{"formula": "rhombohedral CsGeCl₃", "case": "wavelength: 430, thickness: 500, diameter: 20, bias: 1.2, gap: HSE06, bands: semilocal", "xc": "a photodiode's simulation (drift-diffusion, with HSE06's gap and AMSET on r2SCAN's bands)", "photodiode bandwidth [GHz]": 16.48, "quantum efficiency at 430 nm [%]": 98, "bandwidth-efficiency product [GHz]": 16.10, "saturation current density [A/cm²]": 3454.0}
{"formula": "NiB₄O₇", "sg": "Cmcm", "case": "temperature: 300", "xc": "Boltzmann equation in PET-OMat, on a structure that the potential relaxed and DFT didn't", "mean lattice thermal conductivity at 300 K by the Boltzmann equation in a learned potential [W/(m K)]": 26.35, "lattice thermal conductivity in its best direction at 300 K by the Boltzmann equation in a learned potential [W/(m K)]": 27.34, "lattice thermal conductivity in its worst direction at 300 K by the Boltzmann equation in a learned potential [W/(m K)]": 25.59, "ratio of the best direction's lattice thermal conductivity to the worst's at 300 K by the Boltzmann equation in a learned potential": 1.07, "mean lattice thermal conductivity with one isotope of each element at 300 K by the Boltzmann equation in a learned potential [W/(m K)]": 27.17, "mean width of the phonons, as a share of their frequency, at 300 K by the Boltzmann equation in a learned potential [%]": 0.73}
{"formula": "MgNbTe₂Cl", "sg": "P3m1", "xc": "HSE06+D3", "volume [Å³/atom]": 22.8}
{"formula": "ordered Cs₀.₅Rb₁.₅Ba₂FeNb₃O₁₂", "sg": "R3m", "xc": "PBEsol+U, of the electrons alone, at long wavelengths", "refractive index": 2.502, "birefringence": 0.018}
{"formula": "CoAlB₂O₆", "sg": "C2/c", "xc": "r2SCAN+U", "formation energy [eV/atom]": -2.45}
{"formula": "Cs5RbIn2Bi2As2", "sg": "C2/m", "xc": "r2SCAN+rVV10", "shear modulus [GPa]": 5, "Young's modulus [GPa]": 12}
{"formula": "Cu₈GeTeS₅", "sg": "Pmn2₁", "case": "(100) surface plane", "xc": "DFT (r2SCAN)", "remark": "perhaps lowered by a distortion", "surface energy [J/m2]": 0.23}
{"formula": "FeTi₄Ge₂TaO₁₆", "sg": "C2/m", "xc": "derived from displacements and Berry phases for the dielectric response (r2SCAN+U)", "lowest polar vibration [cm⁻¹]": 96}
{"formula": "ZnTe (zinc telluride)", "sg": "F4̄3m", "experiment": "volume = 28.08 Å³/atom (diffraction)", "xc": "r2SCAN+rVV10", "volume [Å³/atom]": 28.1}
{"formula": "Dy₂MgTa₂WN₆", "sg": "Cmcm", "xc": "hybrid DFT (HSE06)", "remark": "4f levels left out", "calculated least direct gap [eV]": 1.05}
{"formula": "intermetallic Co₃Zn", "sg": "Pm3̄m", "xc": "DFT (r2SCAN)", "largest atomic moment [μB]": 1.87, "magnetisation [T]": 1.34, "size of the spin polarisation at Fermi level [%]": 67, "lead of parallel spins over the best other order [meV per magnetic atom]": 107}
{"formula": "ZnIn₇Ga₂ON₉", "sg": "Cm", "xc": "DFT (r2SCAN)", "density [g/cm³]": 6.68, "energy above competing phases [meV/atom]": 41, "cohesive energy [eV/atom]": 3.82}
{"formula": "ordered Mg₀.₂₅Zn₀.₇₅S", "sg": "P4̄3m", "xc": "DFT (r2SCAN)", "volume [Å³/atom]": 20.3}
{"formula": "Y3BiMgSe3", "sg": "P4/mmm", "xc": "r2SCAN+rVV10", "volume [Å³/atom]": 25.3}
{"formula": "Li₄CuZn₂Ge₂C₆", "sg": "P3̄m1", "xc": "DFT (r2SCAN)", "volume [Å³/atom]": 13.0}
{"formula": "Dy₂MgGe₂ (dysprosium magnesium germanide)", "sg": "P4/mbm", "xc": "phonons alone in r2SCAN, at 300 K", "mean free path of electrons at 300 K in r2SCAN [nm]": 10.2}
{"formula": "AcTa2O6", "sg": "P4/mmm", "case": "(210) surface", "xc": "r2SCAN+rVV10", "surface energy [J/m2]": 1.36}
{"formula": "Pb₅InTe₄ (lead indium telluride)", "sg": "I4/mmm", "xc": "r2SCAN+rVV10", "density [g/cm³]": 8.28, "energy above competing phases [meV/atom]": 80, "cohesive energy [eV/atom]": 3.13, "states at Fermi level [per eV per atom]": 0.35}
{"formula": "ZnGeN₂", "sg": "I4̄2d", "xc": "r2SCAN+rVV10", "density [g/cm³]": 6.13, "energy above competing phases [meV/atom]": 5, "cohesive energy [eV/atom]": 4.22}
{"formula": "orthorhombic ReO₂", "case": "wavelength: 1550, thickness: 10", "xc": "DFT (r2SCAN)", "redness a*": -5, "yellowness b*": 1, "chroma C*": 6, "share of sunlight that a flat surface absorbs [%]": 59, "transmittance of daylight through a film 10 nm thick [%]": 33, "width of the hyperbolic range of photon energy [eV]": 0.00}
{"formula": "Mg₂Sc₃AlS₈ (magnesium scandium aluminum sulfide)", "sg": "R3̄m", "xc": "DFT (r2SCAN)", "volume [Å³/atom]": 21.0}
{"formula": "YRh(BO₃)₂", "sg": "R32", "xc": "DFT (r2SCAN)", "shear modulus [GPa]": 74, "Young's modulus [GPa]": 194}
{"formula": "La3SnO2", "sg": "I4/mmm", "xc": "r2SCAN+rVV10", "volume [Å³/atom]": 23.5}
{"formula": "Rb₂TiAs₂ (rubidium titanium arsenide)", "sg": "Ibam", "xc": "hybrid DFT (HSE06)", "calculated band gap [eV]": 0.92}